{"formula": "Mn2CaPAs", "sg": "P3m1, no. 156", "case": "pressure: 4 GPa", "xc": "DFT (PBEsol)", "volume [Å³/atom]": 17.2}
{"formula": "Li8GeO6", "sg": "R-3, no. 148", "case": "under biaxial strain of +1.6% in the (0001) plane", "xc": "DFT (PBEsol)", "lattice constant a [Å]": 5.416, "lattice constant c [Å]": 14.55, "density [g/cm³]": 3.021, "mean distance to the nearest neighbour [Å]": 1.935, "shortest distance from Ge to its first shell of neighbours [Å]": 1.965, "longest distance from Ge to its first shell of neighbours [Å]": 1.965}
{"formula": "lithium niobite (LiNbO2)", "case": "under biaxial strain of +2% in the (0001) plane", "xc": "MACE-MPA-0 (machine-learned potential)", "energy relative to the unstrained cell [meV/atom]": 11.40, "mean in-plane stress, positive in tension [GPa]": 8.785}
{"formula": "nitratine (sodium nitrate)", "case": "under biaxial strain of -1.2% in the (0001) plane", "xc": "DFT (PBEsol)", "remark": "without LO-TO splitting", "top optical phonon [cm-1]": 1414, "observed": "NaNO3 (R-3c): highest zone-centre phonon = 1384 cm⁻¹ (powder, film, micro-Raman)"}
{"formula": "AlB7As8", "sg": "P-6m2, no. 187", "xc": "PBE+D3(BJ)", "density [g/cm³]": 3.974, "mean distance to the nearest neighbour [Å]": 1.984, "lattice constant a [Å]": 6.944, "lattice constant c [Å]": 7.026, "mean distance from the As site to its first shell of neighbours [Å]": 1.980}
{"formula": "RuSi2", "sg": "Fm-3m", "xc": "DFT (PBE)", "volume [Å³/atom]": 15.3}
{"formula": "indium aluminum phosphide (InAlP2)", "sg": "P3m1, no. 156", "case": "+2% uniaxial deformation along [1-100]", "xc": "DFT (PBEsol)", "mean electron mass [m_e]": 0.39}
{"formula": "Al2GaBN4", "sg": "Cm, no. 8", "xc": "PBE0@PBE", "calculated smallest direct gap [eV]": 4.986}
{"formula": "ZrHfN2F2", "sg": "P-4m2, no. 115", "case": "+1% uniaxial deformation along [110]", "xc": "DFT (PBE)", "volume [Å³/atom]": 11.7}
{"formula": "Zn6SeTe5", "sg": "P3m1, no. 156", "xc": "DFT (PBEsol)", "hole mass (harmonic mean over directions) [m_e]": 0.218}
{"formula": "CSi3O8", "sg": "P3, no. 143", "xc": "r2SCAN meta-GGA", "hole mass (harmonic mean over directions) [m_e]": 1.725}
{"formula": "MgVAsO6", "sg": "Cm", "case": "+0.75% uniaxial strain along [001]", "xc": "r2SCAN meta-GGA", "remark": "doubtful", "hole mass (harmonic mean over directions) [m_e]": 4.106}
{"formula": "LaTiNO2", "sg": "Pmma", "xc": "r2SCAN meta-GGA", "volume [Å³/atom]": 12.3}
{"formula": "SnSi9", "sg": "R3m", "xc": "PET-OMAD-S (machine-learned potential)", "bulk modulus [GPa]": 80}
{"formula": "HfZr2TaN4", "sg": "P4mm", "xc": "MACE-MPA-0 (machine-learned potential)", "lowest optical phonon at the zone centre (negative if imaginary) [cm⁻¹]": 76.94}
{"formula": "silver lithium sulfide (Ag3LiS2)", "sg": "Ibam, no. 72", "case": "+0.75% uniaxial deformation along [100]", "xc": "vdW-DF", "volume [Å³/atom]": 23.7}
{"formula": "hafnium zirconium oxide (Hf3Zr3O2)", "sg": "C2, no. 5", "case": "under biaxial strain of +2% in the (001) plane, other dimensions fixed", "xc": "DFT (PBEsol)", "density of states within about 0.2 eV of the Fermi level [states/eV per atom]": 0.682, "energy relative to the unstrained cell [meV/atom]": 14.00, "mean in-plane stress, positive in tension [GPa]": 6.477}
{"formula": "CuAu-ordered InGaSb2", "sg": "P-4m2, no. 115", "xc": "DFT (PBEsol)", "volume [Å³/atom]": 31.5}
{"formula": "lanthanum indium nitride (LaInN2)", "sg": "P4/mmm, no. 123", "case": "pressure: 12 GPa", "xc": "r2SCAN meta-GGA", "change in volume [%]": -7.304}
{"formula": "Pb4S2SeTe", "sg": "Pm, no. 6", "case": "under biaxial strain of +0.75% in the (100) plane", "xc": "DFT-LDA", "energy relative to the unstrained cell [meV/atom]": 0.700, "mean in-plane stress, positive in tension [GPa]": 0.527}
{"formula": "indium gallium antimonide (InGa2Sb3)", "sg": "R3, no. 146", "xc": "PET-OMAD-S (machine-learned potential)", "volume [Å³/atom]": 30.5}
{"formula": "titanium tungsten arsenide (TiWAs2)", "sg": "Imm2, no. 44", "case": "under biaxial strain of +1% in the (010) plane", "xc": "PET-OMat-S (machine-learned potential)", "remark": "without LO-TO splitting", "top optical phonon [cm-1]": 314}
{"formula": "SrLaCuO4", "sg": "Cmmm", "case": "-2.4% biaxial strain in the (001) plane", "xc": "r2SCAN meta-GGA", "lattice constant a [Å]": 5.289, "lattice constant b [Å]": 12.30, "lattice constant c [Å]": 5.529, "density [g/cm³]": 6.540, "mean distance to the nearest neighbour [Å]": 2.082, "shortest distance from La to its first shell of neighbours [Å]": 2.312}
{"formula": "L10 FePt", "xc": "r2SCAN meta-GGA", "remark": "not the ground state", "density of states within about 0.4 eV of the Fermi level [states/eV per atom]": 0.619, "largest spin moment on one atom [μB]": 3.265, "observed": "ordered moment = 2.8 μB (for Fe, by neutron diffraction, on a bulk sample)"}